Simulation summary

At the SCAN+rVV10 level, CaCoF5 in Immm shows a magnetic moment per atom of 0.0 μB per atom.
At the BLYP level, Mn2IrO4 in Cmmm, orthorhombic shows a magnetic moment per atom of 1.3 μB per atom.
At the GAM level, Ti2Pd5Cu in I4/mmm, tetragonal shows a magnetic moment per atom of 0.2 μB per atom.
According to hybrid DFT (HSE06), Co4Si in I4/m, tetragonal (AFM stacking of FM (001) layers) has a magnetic moment per atom of 0.0 μB per atom.
At the HSE03 level, Ni5Co2Sn in I4/mmm (at 5 GPa) shows a magnetic moment per atom of 0.9 μB per atom.
According to DFT-PBEsol, Mn7Pd9 in I4/mmm (at 6 GPa) (remark: not the ground state) has a magnetic moment per atom of 1.9 μB per atom.
According to PBEsol+SOC, CoCu in Pmma, orthorhombic (at 20 GPa) has a magnetic moment per atom of 0.8 μB per atom.
At the DFT (r2SCAN) level, stannite-type CuMn2InSe4 in I-42m (+0.5% uniaxial strain along [110]) shows a magnetic moment per atom of 0.0 μB per atom.
At the DFT-PBEsol level, CrMnPt6 in P4/mmm (+2% biaxial strain in the (110) plane, other dimensions held) shows a magnetic moment per atom of 0.8 μB per atom.
According to r²SCAN+D3(BJ), C2CuN2Se2 in P21/c, monoclinic (cell parameters taken from C2HgN2Se2) has a magnetic moment per atom of 0.1 μB per atom.
According to WC, Fe6PbSi in R-3m has a magnetic moment per atom of 1.4 μB per atom.
According to DFT-PBEsol, TiCrP8 in C2, monoclinic has a magnetic moment per atom of 0.0 μB per atom.
At the DFT-PBEsol level, RbCeS2 in R-3m, rhombohedral ([11-20]–[0001] shear strain: +4.5%) shows a magnetic moment per atom of 0.2 μB per atom.
At the HSE12 level, YFeCd5 in P4/mmm (remark: not the ground state) shows a magnetic moment per atom of 0.0 μB per atom.
According to DFT-PBEsol, Nb6MoCo5 in Immm, orthorhombic has a magnetic moment per atom of 0.6 μB per atom.
According to TM, L10 iron platinum has a magnetic moment per atom of 1.6 μB per atom. In the lab, it shows a net moment of 1.7 μB/atom.